Simulation summary

crystal, symmetry, case, theory, result, measured
MoPt2-type VPt2, -, "+2.4% (100) biaxial strain, out-of-plane dimension fixed", LAK, electronic density of states near the Fermi level (within about 0.2 eV) 0.652 states/eV per atom; average electron speed at the Fermi level 5.014 10⁵ m/s, -
GaC, No. 194, -, GGA-PBE, D_calc 5.316 g/cm3; mean Ga-site bond distance (CN = 5) 2.183 Å, -
SiO2, I4/mmm, at 12 GPa, GGA-PBEsol, harmonic average of the effective mass of holes over crystal directions 1.677 mₑ, -
ordered WS1.5Se0.5, -, "sheet, uniaxial strain εxx = +1.5%, x ∥ shortest lattice vector", r²SCAN, calculated bandgap energy 1.9 eV, -
Ga3Zn, No. 221, -, r²SCAN, electronic density of states near the Fermi level (within about 0.2 eV) 0.297 states/eV per atom; average electron speed at the Fermi level 16.50 10⁵ m/s, -
ordered PbS0.5Se0.5, No. 123, -, BLYP, mean atomic volume 30 Å3/atom, -
LaSbAl2O6, No. 155, -, CHGNet 0.3.0 (machine-learned potential), lowest zone-centre optic mode frequency (negative when imaginary) -179.2 cm-1, -
Mg2SnGeN4, Pc, -, PET-OMat-S (machine-learned potential), lowest zone-centre optic mode frequency (negative when imaginary) 121.1 cm-1, -
Pb3SeTe2, No. 12, -, r²SCAN, calculated bandgap energy 0.9 eV, -
polar orthorhombic ZrO2, -, -, PBEsol0, calculated direct band gap 6.355 eV, "ZrO2 (monoclinic, P21/c): smallest direct gap = 5.3 eV (electron energy loss spectroscopy)"
PtNiGe, No. 119, "-2.25% (001) biaxial strain, out-of-plane dimension fixed", SevenNet-l3i5 (machine-learned potential), strain energy Es 14.89 meV per atom; mean in-plane stress (negative in compression) -7.322 GPa, -
Hf2ZrSnO8, No. 25, -, r²SCAN, ΔEf -3.2 eV per atom, -